First-principles data

According to PET-MAD-S 1.6 (machine-learned potential), C5 V1 Zr4 in R-3m (ε_biax = -1.5% in the (0001) plane) has an atomic volume of 12.0 A^3/atom.
According to PET-OMat-S+D3(BJ) (machine-learned potential), double perovskite Ba2ScNbO6 (ε_biax = -1.6% in the (001) plane) has an atomic volume of 13.9 A^3/atom.
According to PBE+D3, wurtzite cadmium sulphide in P63mc has an atomic volume of 25.3 A^3/atom. Experimentally, it has a volume of 25.12 Å³/atom (diffraction).
According to DFT-PBE, Cu3 Fe1 in Fm-3m has an atomic volume of 12.2 A^3/atom.